formula & symmetry & theory & mean atomic volume [Å^3/atom] & measured \\
\hline
MnS & P6$_3$/mmc & r²SCAN & 17.0 & MnS (F-43m): volume = 21.95 Å³/atom (diffraction) \\
ScCo$_4$Ge$_6$ & I-42m & r²SCAN & 14.6 & - \\
SiAs$_4$Se$_8$ & P-4 & r²SCAN+rVV10 & 27.6 & - \\
Sr2GdCu3O7 & Pmmm & r²SCAN+U & 12.7 & - \\
FePd$_4$ & I4/m & r²SCAN & 14.5 & - \\
Pt$_8$In & I4/mmm & r²SCAN & 15.7 & - \\
ordered Mg$_{2.75}$Cd$_{2.25}$Ni & Cmmm & r²SCAN & 18.6 & - \\
Zr$_2$TiC$_2$ & C2/m & r²SCAN & 14.6 & - \\